{"formula": "TiCoNi2Al2 intermetallic", "sg": "Amm2, no. 38", "case": "at p = 8 GPa", "xc": "MS2", "cell volume per atom [Å3/atom]": 11.8}
{"formula": "Li2Al2SiGe3O12", "sg": "P1", "case": "+1.6% uniaxial strain along [100]", "xc": "PET-OMat-S (machine-learned potential)", "cell volume per atom [Å3/atom]": 10.9}
{"formula": "NbW2MoSe8 (niobium tungsten molybdenum selenide)", "sg": "Pmm2, no. 25", "xc": "GFN1-xTB (tight binding)", "cell volume per atom [Å3/atom]": 18.7}
{"formula": "monoclinic InGaO3", "sg": "C2/m, no. 12", "case": "under biaxial strain of -0.8% in the (001) plane", "xc": "PBEsol", "E_strain [meV per atom]": 1.543, "mean in-plane stress (negative in compression) [GPa]": -2.222}
{"formula": "Au", "sg": "I4/mmm", "experimental value": "Au (Fm-3m): density 19.3 g/cm³ (pure)", "xc": "PBEsol", "unit cell dimension a [Å]": 3.455, "cell length c [Å]": 2.873, "density [g/cc]": 19.07, "nearest-neighbor distance averaged over all atoms [Å]": 2.834}
{"formula": "hexagonal Li3P", "sg": "P63/mmc", "experimental value": "volume 14.63 Å³/atom (167 K, diffraction)", "xc": "revPBE+D3(BJ)", "cell volume per atom [Å3/atom]": 13.0}
{"formula": "wurtzite CdSe", "sg": "P6_3mc, no. 186", "experimental value": "Debye temperature 181.7 K (at 0 K)", "xc": "r2SCAN", "Debye temperature derived from elastic moduli [K]": 180.9}
{"formula": "hexagonal La2O2S", "sg": "P-3m1", "xc": "HSE06@PBE", "calculated smallest direct gap [eV]": 4.798}
{"formula": "ordered In0.5Ga0.5Te0.5Se0.5", "sg": "Ima2, no. 46", "xc": "r2SCAN", "formation energy [eV per atom]": -0.46}
{"formula": "Si8C5Ge3", "sg": "Pm, no. 6", "case": "at p = 10 GPa", "xc": "r2SCAN", "D(E) averaged from about 0.4 eV below to about 0.4 eV above EF [states/eV per atom]": 0.163}
{"formula": "ZrPtSi (zirconium platinum silicide)", "sg": "F-43m, no. 216", "xc": "GW (G0W0 from PBEsol)", "calculated Eg [eV]": 1.69}
{"formula": "B2 NiAl", "sg": "Pm-3m", "experimental value": "shear modulus 71.5 GPa (B2, 298 K), Young's modulus 206 GPa (B2), C11 212 GPa (B2, single crystal, 298 K), C12 143.2 GPa (single crystal), C44 113 GPa (β2 (CsCl type), single crystal, 298 K)", "xc": "AM05", "D(E) averaged from about 0.2 eV below to about 0.2 eV above EF [states/eV per atom]": 0.411, "G_Hill [GPa]": 82.08, "Young's modulus (Voigt–Reuss–Hill average) [GPa]": 212.6, "elastic tensor component C11 [GPa]": 226.6, "elastic tensor component C12 [GPa]": 146.1, "elastic tensor component C44 [GPa]": 131.8}